First-principles data

* Mg6As2BiSb (Fmm2): GGA-PBEsol (remark: doubtful: the reference from which the result counts may be unsound) energy of mixing from Mg3AsSb and Mg3AsBi in the Pm structure 4.065 meV/atom
* CuAlH4 (Cmmm, #65), (100) slab, slab thickness = 11.8 Å: WC work function 4.25 eV
* AlIn3Ga4Sb8 (Cm): r²SCAN (remark: doubtful: it includes the strain energy of another functional's geometry) formation energy -0.20 eV/atom
* α-germanium monosulfide, two-dimensional (2D) nanosheet, 1L: GLLB-SC mean electron effective mass 0.28 m_e
* MgZn2O3 (P3m1): mBJ theoretical widest gap near the Fermi level 3.058 eV, theoretical gap between filled and empty levels 3.058 eV; vs measured: MgZn2O3 (alloy, P63mc): band gap = 3.99 eV (film, optical transmission)
* C (R-3m), sheet, 2 layers: r²SCAN+rVV10 cleavage energy 0.39 J/m2
* Sn3Ge2Si (P3m1), (11-20) surface, 4.3 Å film, hydrogen-capped: GGA-PBE ionization energy 5.09 eV
* RuAsP (Pmn21): DFT-LDA theoretical widest gap near the Fermi level 0.462 eV, theoretical gap between filled and empty levels 0.462 eV; vs measured: RuAsP (phase not stated): optical gap = 0.8 eV (298 K, approximate, sintered powder, diffuse reflectance)
* NbMoSe2S2 (P3m1), neutral Mo-on-Nb antisite, 24-atom cell, from the pure elements: PBE+D3(BJ) formation energy 0.45 eV
* Ti3IrSi4 (Pmc21, #26), neutral missing titanium atom (site 3 of 3), 32-atom cell, chemical potentials of the pure elements: SevenNet-l3i5 (machine-learned potential) formation energy 2.29 eV
* KNaTe (Pnma, #62), neutral potassium self-interstitial, 24-atom cell, chemical potentials of the pure elements: MACE-MPA-0 (machine-learned potential) formation energy 0.79 eV
* Co2Al (P-3m1, #164), (11-20) slab, slab thickness = 4.0 Å: GGA-PBEsol net magnetic moment 0.80 μB/atom
* MgInAlO4 (R3m, #160), neutral oxygen self-interstitial, 28-atom cell, chemical potentials of the pure elements: r²SCAN (remark: doubtful: it includes the strain energy of another functional's geometry) formation energy 1.90 eV
* Ta2Nb4CN2 (C2, #5): LAK (remark: doubtful: it includes the strain energy of another functional's geometry) energy of mixing from Ta6CN2 and Nb6CN2 in the P-31m structure -2.335 meV/atom
* chromium(II) selenide (P63/mmc, #194): GGA-PBEsol (remark: not the ground state) density of states within about 0.4 eV of the Fermi level 0.709 states/eV per atom, spin polarisation near the Fermi level 31.70 %, largest spin moment on one atom 3.081 μB; vs measured: ordered moment = 2.9 μB (powder, for Cr, in the basal plane, neutron diffraction)
* Rb2ClI (P4/mmm), (110) surface, 14.6 Å film: HSE06@PBE ionization energy 5.79 eV
* wurtzite cadmium telluride (P63mc, #186), (11-20) slab, slab thickness = 11.5 Å: SCAN (remark: doubtful: it includes the strain energy of another functional's geometry) surface energy 0.24 J/m2
* GeSb2SeTe3 (R3m, #160): rev-vdW-DF2 formation energy -0.16 eV/atom
* ordered Ge0.875Si0.125 (P3m1, #156), manganese dopant on a silicon site, 1/4 substitution: PW91 (remark: doubtful: it includes the strain energy of another functional's geometry) substitution energy 1.47 eV
* ordered Si1.5Ge0.5C (I-4m2, #119), (100) slab, slab thickness = 9.8 Å: PBE+D3(BJ) (remark: doubtful: it includes the strain energy of another functional's geometry) surface energy 1.36 J/m2
* InGaAlSb2As (Pm), neutral As-on-Sb antisite (site 2 of 4), 24-atom cell: r²SCAN theoretical gap between filled and empty levels 0.000 eV
* A15 Ta3Sb, neutral oxygen interstitial defect, antimony-rich, 32 atoms/cell: GGA-PBE formation energy -1.91 eV
* ordered GeS0.5Se0.5 (P21/m, #11), two-dimensional (2D) nanosheet, layer count 3: HSE06@PBE electron affinity 3.35 eV
* CoAgAl2, slab cut parallel to the (110) plane, ~8 Å thick, indexed on the ordered crystal's axes, outermost Al replaced by Ru: GGA-PBEsol mean distance to the nearest neighbour 2.513 Å, height between the outermost atoms 6.798 Å, distance from a replaced site to the nearest atom of the rest of the film 2.439 Å
* NiNbO4 (P2/c, #13), (001) slab, slab thickness = 9.9 Å: MACE-MPA-0 (machine-learned potential) surface energy 1.05 J/m2
* titanium dioxide, slab cut parallel to the (110) plane, thickness of about 10 Å, with substitution of the outermost O by Se: GGA-PBE largest spin moment on one atom 0.335 μB
* ordered Mg0.25Zn0.75Sn0.5Si0.5N2 (C2, #5): GGA-PBE hole mass (harmonic mean over directions) 1.201 m_e, energy of mixing from Mg2SnSiN4 and Zn2SnSiN4 in the I-4 structure -2.424 meV/atom
* TiNbRu2 (Fm-3m, #225), (110) slab, slab thickness = 8.7 Å: r²SCAN work function 4.52 eV
* Ge5HfN8 (I-4, #82), indium dopant on a germanium site (site 2 of 2), 1/10 substitution: GGA-PBEsol (remark: doubtful) theoretical widest gap near the Fermi level 1.573 eV
* Al3P2As (Pmn21, #31): GGA-PBE lattice constant a 3.946 Å, lattice constant b 11.85 Å, lattice constant c 5.571 Å, density 2.777 g/cm³, mean distance to the nearest neighbour 2.397 Å, shortest distance between two atoms 2.383 Å
* SrVN2 (P21/c, #14): GGA-PBEsol volume 14.5 Å³/atom
* NiAs-type IrSn, (10-10) slab, slab thickness = 3.5 Å: GGA-PBEsol work function 4.66 eV